DFT results

[MN12-SX] NiAs-type barium monoxide (#194): theoretical smallest direct gap = 3.540 eV [lab value: BaO (NaCl type, Fm-3m): smallest direct gap = 3.98 eV (single crystal, 2 K, direct gap at X point)]
[DFT-PBEsol] ordered MgSe0.4Te0.6 (#119), uniaxial [001] strain of -1.6%: volume = 30.2 Å³/atom
[hybrid DFT (HSE06)] MgPt2Si (#139): volume = 14.5 Å³/atom
[hybrid DFT (HSE06)] NaLiAu2F8 (#12) (remark: doubtful: two programs disagree under PBEsol): lowest optical phonon at the zone centre (negative if imaginary) = -77.24 cm⁻¹
[WC] PtCuAl (#40): density of states within about 0.2 eV of the Fermi level = 0.339 states/eV per atom
[DFT-PBEsol] ordered ScGa0.5Al0.5 (#51): elastic Debye temperature = 390.2 K
[DFT-PBEsol] MgCdGe2P3As (P1), +1.5% uniaxial strain along [010] (remark: doubtful): static dielectric constant = 14.2
[DFT (r2SCAN)] LiAuPbTe2 (#13): hole mass (harmonic mean over directions) = 0.420 m_e, highest zone-centre vibration of the computed cell = 223.3 cm⁻¹
[DFT-PBEsol] Rb2PdF6 (Fm-3m): volume = 17.4 Å³/atom [lab value: volume = 17.48 Å³/atom (diffraction)]
[MS-PBEl] NbMoAg2Al4 (#115): density of states within about 0.2 eV of the Fermi level = 0.583 states/eV per atom
[optB88-vdW] V2TaNbN4 (#156): density of states within about 0.2 eV of the Fermi level = 0.587 states/eV per atom
[DD-r2SCANH] MnAlF5 (#71), under biaxial strain of +0.8% in the (100) plane: theoretical band gap = 9.65 eV
[EAM (force field)] CuAl5 (#123): volume = 15.9 Å³/atom
[DFT (LDA)] hcp gallium: density of states within about 0.2 eV of the Fermi level = 0.376 states/eV per atom, mean Fermi velocity = 16.00 10⁵ m/s
[SevenNet-0 (machine-learned potential)] W3Co (#223): volume = 14.9 Å³/atom
[DFT (r2SCAN)] MoRh (#166): density = 11.27 g/cm³, mean distance to the nearest neighbour = 2.739 Å, lattice constant a = 2.739 Å, lattice constant c = 13.53 Å, shortest distance from Rh to another atom = 2.739 Å
[PET-OMAD-S (machine-learned potential)] NbAu2Ag (P4/mmm): bulk modulus = 149 GPa
[DFT-PBEsol] CdZn4S2Te3 (#160): theoretical smallest direct gap = 0.402 eV
[DFT (r2SCAN)] strontium zinc oxide (#166), under biaxial strain of -1% in the (10-10) plane: volume = 18.6 Å³/atom [lab value: unstrained SrZnO2 (Pnma): volume = 13.90 Å³/atom (diffraction)]
[hybrid DFT (HSE06)] epsilon-molybdenum(VI) oxide, uniaxial [001] strain of -1.5%: theoretical smallest direct gap = 4.289 eV [lab value: MoO3 (orthorhombic alpha-MoO3, Pnma): smallest direct gap = 3.2 eV (nanostructure, diffuse reflectance spectroscopy)]
[SevenNet-l3i5 (machine-learned potential)] La2Ru3Mn (R-3m): volume = 18.8 Å³/atom
[EAM (force field)] TiNi2 (Fd-3m), -0.8% uniaxial strain along [001] (remark: without LO-TO splitting): highest zone-center phonon = 406 cm-1
[vdW-DF-cx] Ba2SrPbPt2O6 (Cm), -1.6% biaxial strain in the (010) plane (remark: doubtful: the gap is so narrow that the bands may be crossed or inverted): theoretical band gap = 0.07 eV
[DFT (r2SCAN)] MgPdInSn (#156): resistivity at 300 K = 14.1 μΩ cm
[MS2] Ba4TeSeH4 (#65) (remark: doubtful: it includes the strain energy of another functional's geometry): formation energy = -1.17 eV/atom
[optPBE-vdW] Ir2CoAl4 (#166): volume = 14.7 Å³/atom
[hybrid DFT (HSE06)] LaFeNiSi2 (#119): theoretical band gap = 0.00 eV
[hybrid DFT (HSE06)] ordered Hf0.5Ti0.5C (#59): lowest optical phonon at the zone centre (negative if imaginary) = 147.8 cm⁻¹
[hybrid DFT (HSE06)] SrLaAgSe3 (#63): theoretical smallest direct gap = 2.561 eV
[rVV10] CuAu-ordered copper aluminium diselenide (#115), uniaxial [110] strain of +0.8% (remark: without LO-TO splitting): highest zone-center phonon = 352 cm-1
[DFT-PBEsol] LaYGaGe (#38): bulk modulus = 69 GPa
[DFT (LDA)] MgScSi2 (#123): formation energy = -0.40 eV/atom